Calculated properties

trigonal ordered PbMgS0.5Se1.5 (space group P3m1) by PBEsol => conduction-band effective mass 0.42 m_e
rhombohedral O12WY6 (space group R-3), -1% uniaxial strain along [0001] by HSE06 => mean atomic volume 13.4 A^3/atom; vs measured: unstrained O12WY6 (R-3): volume = 13.48 Å³/atom (diffraction)